Computed values

With PBEsol+D3, we obtain for ZnHg3SeTe3 [No. 123] (remark: doubtful) a density of states within about 0.2 eV of the Fermi level of 0.483 states/eV per atom.
Calculations on Hg2ZnTe3 [No. 44] (biaxially strained by +1.5% in the (010) plane, cell otherwise fixed) with DFT (LDA) yield a mean distance to the nearest neighbour of 2.687 Å, a shortest distance from Zn to its first shell of neighbours of 2.617 Å and a longest distance from Zn to its first shell of neighbours of 2.662 Å.
With RPBE, we obtain for Cu2InAlO4 [P-3m1] (-1.6% biaxial strain in the (0001) plane) a theoretical smallest direct gap of 1.399 eV.
With DFT (LDA), we obtain for PbSnCTe [No. 160] a formation energy of 0.53 eV/atom.
Calculations on Cd2HgS2Se [No. 44] with PET-OMAD-S (machine-learned potential) yield a shear modulus (Hill average) of 15.11 GPa, a Young's modulus (Hill average) of 41.62 GPa, a Poisson's ratio (Hill average) of 0.377, a longitudinal speed of sound in a polycrystal of 3.556 km/s, a transverse speed of sound in a polycrystal of 1.581 km/s and an elastic Debye temperature of 179.2 K.
With DFT (PBEsol), we obtain for NbWCr2N2 [No. 129] (P4/nmm ordered phase, 50% dissimilar pairs) a volume of 10.7 Å³/atom.
With DFT (PBE), we obtain for potarite (PdHg) ((001) in-plane biaxial strain of +1.5%) (remark: without LO-TO splitting) a highest zone-center phonon frequency of 144 cm-1.
Calculations on NbAlN2 [No. 164] with DFT (PBE) yield a lowest optical phonon at the zone centre (negative if imaginary) of 206.7 cm⁻¹.
Calculations on In3PAs2 [No. 156] with AM05 yield a volume of 27.9 Å³/atom.
Calculations on Ca2Co2O5 [No. 55] with DFT (PBEsol) yield a net magnetic moment of 0.50 μB/atom.
With GW (G0W0 from PBE), we obtain for Ru4GeSi3 [No. 146] (ε_[0001] = -0.75%, uniaxial) (remark: doubtful: the step to a band edge, which was taken from another method's bands, may not hold here) a theoretical band gap of 0.29 eV.
With rigid-ion Morse (force field), we obtain for Sn2GeSiO8 [No. 44] (biaxially strained by -3.6% in the (001) plane, cell otherwise fixed) an energy relative to the unstrained cell of 50.28 meV/atom and a mean in-plane stress, positive in tension of -23.67 GPa.
With DFT (LDA), we obtain for BaSO4 [Cmcm] a formation energy of -2.53 eV/atom. As measured, BaSO4 (barite, Pnma) has a formation enthalpy of -1473 kJ/mol (298 K).
With BLYP, we obtain for wurtzite AlN (ε_[0001] = +2%, uniaxial) a volume of 11.0 Å³/atom. In experiments on unstrained AlN (P63mc), the volume is 10.43 Å³/atom (diffraction).
With DFT (PBEsol), we obtain for Rb2AgYCl6 [No. 225] (in the unit cell of Rb2AgSbCl6) a mean electron effective mass of 0.37 m_e.
With DFT (PBE), we obtain for NiAuIn [No. 156] a density of states within about 0.2 eV of the Fermi level of 0.512 states/eV per atom.
With MACE-MPA-0 (machine-learned potential), we obtain for cubic perovskite SrZrO3 a volume of 14.8 Å³/atom. Measurements on SrZrO3 (Pnma) find a volume of 13.79 Å³/atom (diffraction).
Calculations on MnPtNi6 [No. 123] (in the unit cell of MnCoNi6) with DFT (LDA) yield a net magnetic moment of 0.51 μB/atom.
With HSE06@PBE, we obtain for a nanosheet of PbBr2 (+4.8% equibiaxial in-plane strain) a theoretical band gap of 3.33 eV.
Calculations on InGa4P2As3 [No. 160] with revPBE+D3(BJ) yield a volume of 22.6 Å³/atom.
With GFN1-xTB (tight binding), we obtain for BN [P-6m2] a volume of 9.3 Å³/atom. Measurements on BN (F-43m) find a volume of 5.91 Å³/atom (diffraction).
With DFT (PBE), we obtain for CuAu-ordered InGaSb2 (remark: doubtful) an elastic Debye temperature of 206.6 K.
With DFT (LDA), we obtain for Al3P2As [P3m1] (+6.75% shear strain between [1-100] and [11-20]) a mean distance to the nearest neighbour of 2.354 Å, a shortest distance from P to its first shell of neighbours of 2.346 Å and a longest distance from P to its first shell of neighbours of 2.398 Å.
Calculations on TlI-type SnS with r²SCAN+rVV10 yield a formation energy of -0.54 eV/atom. Experimentally, SnS (Pnma) has a formation enthalpy of -100 kJ/mol, or -0.5182 eV/atom (298 K).
Calculations on MgTl2As2 [R-3m] (on the lattice of MgAl2As2) with PET-MAD-S 1.6 (machine-learned potential) yield a lowest optical phonon at the zone centre (negative if imaginary) of 46.38 cm⁻¹.
Calculations on PbMg3Se2Te2 [Cm] with GLLB-SC yield a mean electron effective mass of 0.31 m_e.
With PBE+U, we obtain for GdPd3Ga2 [P6/mmm] a largest spin moment on one atom of 6.950 μB.
With DFT (r2SCAN), we obtain for Mg6CdZnSe8 [No. 65] a theoretical band gap of 0.84 eV.
With DFT (r2SCAN), we obtain for SrBi2Fe2O7 [R32] a largest spin moment on one atom of 3.930 μB.
With SevenNet-0 (machine-learned potential), we obtain for YScCoNi [Pmc21] (remark: doubtful: it relaxed to a cell whose proportions differ from the given one's by over 8%) a volume of 18.4 Å³/atom.
With DFT (PBE), we obtain for AlCdInO4 [R3m] a mean electron effective mass of 0.21 m_e.
With AM05, we obtain for NaTiNBr [No. 160] ((0001) in-plane biaxial strain of +3%) a mean Fermi velocity of 1.350 10⁵ m/s, a largest spin moment on one atom of 0.886 μB, an energy relative to the unstrained cell of 18.37 meV/atom and a mean in-plane stress, positive in tension of 5.884 GPa.